At the DFT (r2SCAN) level, tetragonal V₂ScYO₈ (I-4) (biaxially strained by +1.5% in the (001) plane) (remark: without LO-TO splitting) shows a highest optical phonon frequency at Γ of 830 cm⁻¹.
According to DFT (r2SCAN), rhombohedral Cd₃Mg₂SSe₄ (R3m) (biaxially strained by +1.5% in the (0001) plane) (remark: without LO-TO splitting) has a highest optical phonon frequency at Γ of 324 cm⁻¹.
According to vdW-DF3-opt1, inverse perovskite InTi₃N (biaxially strained by +2% in the (001) plane) (remark: without LO-TO splitting) has a highest optical phonon frequency at Γ of 644 cm⁻¹.
According to DFT-PBEsol, V3Ni2 (I4/mmm) (+2% uniaxial strain along [001]) (remark: without LO-TO splitting) has a highest optical phonon frequency at Γ of 296 cm⁻¹.
According to GFN1-xTB (tight binding), rhombohedral W₆Nb (R-3m) (remark: without LO-TO splitting) has a highest optical phonon frequency at Γ of 236 cm⁻¹.
According to r2SCAN+D3(BJ), triclinic AsOF (P-1) (at 2 GPa) (remark: without LO-TO splitting) has a highest optical phonon frequency at Γ of 709 cm⁻¹.
According to PET-OMat-S (machine-learned potential), cubic Pt₃Co (Pm-3m) (applied [110]–[001] shear of +1.2%) (remark: without LO-TO splitting) has a highest optical phonon frequency at Γ of 189 cm⁻¹.
According to DFT (r2SCAN), orthorhombic Pb₂RbCsCl₆ (Pmn2₁) (lattice fixed to that of CsRbPb₂Br₆) (remark: without LO-TO splitting) has a highest optical phonon frequency at Γ of 209 cm⁻¹.
According to DFT (r2SCAN), rhombohedral Ag₃Na₃Sb₂ (R-3m) (-1% uniaxial deformation along [0001]) (remark: without LO-TO splitting) has a highest optical phonon frequency at Γ of 220 cm⁻¹.
At the DFT (r2SCAN) level, Sr2ScBiO6 (R-3) (on the lattice of Ba2ScBiO6) (remark: without LO-TO splitting) shows a highest optical phonon frequency at Γ of 649 cm⁻¹.
According to DFT-PBEsol, tetragonal PtRh₂Pd (I-4m2) (remark: without LO-TO splitting) has a highest optical phonon frequency at Γ of 232 cm⁻¹.
At the DFT-PBEsol level, tetragonal Ga₂ZnGeN₄ (I-42m) (remark: without LO-TO splitting) shows a highest optical phonon frequency at Γ of 713 cm⁻¹.
At the hybrid DFT (HSE06) level, monoclinic SnAg₅ (C2) (remark: doubtful: this method may have relaxed the cell to another structure than the given one; without LO-TO splitting) shows a highest optical phonon frequency at Γ of 153 cm⁻¹.
According to SevenNet-l3i5 (machine-learned potential), tetragonal Co₂TaB₂ (I4/mmm) (remark: without LO-TO splitting) has a highest optical phonon frequency at Γ of 813 cm⁻¹.
At the SevenNet-0 (machine-learned potential) level, hexagonal InSbO₂ (P6₃/mmc) (remark: without LO-TO splitting) shows a highest optical phonon frequency at Γ of 532 cm⁻¹.
At the MACE-MPA-0 (machine-learned potential) level, CuAu-ordered copper indium disulfide (P-4m2) (biaxially strained by +3% in the (100) plane) (remark: without LO-TO splitting) shows a highest optical phonon frequency at Γ of 272 cm⁻¹. Measurements on unstrained CuInS2 (I-42d) find a highest zone-centre phonon of 328 cm⁻¹ (infrared spectroscopy).
At the DFT (r2SCAN) level, trigonal Ni₂LaMgP₂ (P-3m1) (biaxially strained by -1.5% in the (11-20) plane) (remark: without LO-TO splitting) shows a highest optical phonon frequency at Γ of 336 cm⁻¹.
According to r2SCAN+D3(BJ), trigonal SnZrS₂Te₂ (P3m1) (remark: without LO-TO splitting) has a highest optical phonon frequency at Γ of 303 cm⁻¹.
At the rVV10 level, trigonal Ga₂Cu₂S₃Te (P3m1) (remark: without LO-TO splitting) shows a highest optical phonon frequency at Γ of 254 cm⁻¹.
According to PET-OMat-S (machine-learned potential), hexagonal thallium cobalt trichloride (TlCoCl₃) (P6₃/mmc) (biaxially strained by -1.6% in the (10-10) plane) (remark: without LO-TO splitting) has a highest optical phonon frequency at Γ of 257 cm⁻¹.
According to DFT (r2SCAN), orthorhombic SbInO₃ (Pna2₁) (remark: without LO-TO splitting) has a highest optical phonon frequency at Γ of 604 cm⁻¹.
According to rVV10, 3R-tungsten(IV) sulfide (R3m) (-0.8% uniaxial deformation along [1-100]) (remark: without LO-TO splitting) has a highest optical phonon frequency at Γ of 414 cm⁻¹. As measured, WS2 (P63/mmc) has a highest zone-centre phonon of 438 cm⁻¹ (at 300 K, by infrared reflectance, on a pressed pellet).
According to DFT-PBEsol, NbN (Pm-3m) (remark: without LO-TO splitting) has a highest optical phonon frequency at Γ of 528 cm⁻¹.
At the WC level, rhombohedral BiK₂LiCl₆ (R3) (remark: without LO-TO splitting) shows a highest optical phonon frequency at Γ of 263 cm⁻¹.
According to PET-OMAD-S+D3(BJ) (machine-learned potential), paraguanajuatite (dibismuth triselenide) (under uniaxial strain of -4.5% in the [0001] direction, other dimensions fixed) (remark: without LO-TO splitting) has a highest optical phonon frequency at Γ of 190 cm⁻¹. Experimentally, unstrained Bi2Se3 (R-3m) has a highest zone-centre phonon of 180 cm⁻¹ (bulk A1g(2) mode, cooled in He-flow cryostat, Raman scattering).
At the DFT-PBEsol level, hexagonal CuAgK₂Te₂ (P-6m2) (remark: without LO-TO splitting) shows a highest optical phonon frequency at Γ of 180 cm⁻¹.
According to DFT (r2SCAN), Zr6Al2GaC3 (C2/m) (-3% biaxial strain in the (001) plane) (remark: without LO-TO splitting) has a highest optical phonon frequency at Γ of 623 cm⁻¹.
According to PET-MAD-S 1.6 (machine-learned potential), tetragonal SbB₃As₄ (P-4m2) (remark: without LO-TO splitting) has a highest optical phonon frequency at Γ of 725 cm⁻¹.
At the DFT (r2SCAN) level, BaTiNb2O8 (P-3m1) (remark: without LO-TO splitting) shows a highest optical phonon frequency at Γ of 961 cm⁻¹.
At the DFT-PBEsol level, KF (Fm-3m) (+0.8% biaxial strain in the (111) plane) (remark: without LO-TO splitting) shows a highest optical phonon frequency at Γ of 180 cm⁻¹. When unstrained KF (Fm-3m) is measured, the highest zone-centre phonon is 185.8 cm⁻¹.
At the DFT-PBEsol level, trigonal AlW₅N₆ (P3m1) (remark: without LO-TO splitting) shows a highest optical phonon frequency at Γ of 801 cm⁻¹.
According to DFT (r2SCAN), Ge3SeTe2 (P3m1) (remark: without LO-TO splitting) has a highest optical phonon frequency at Γ of 194 cm⁻¹.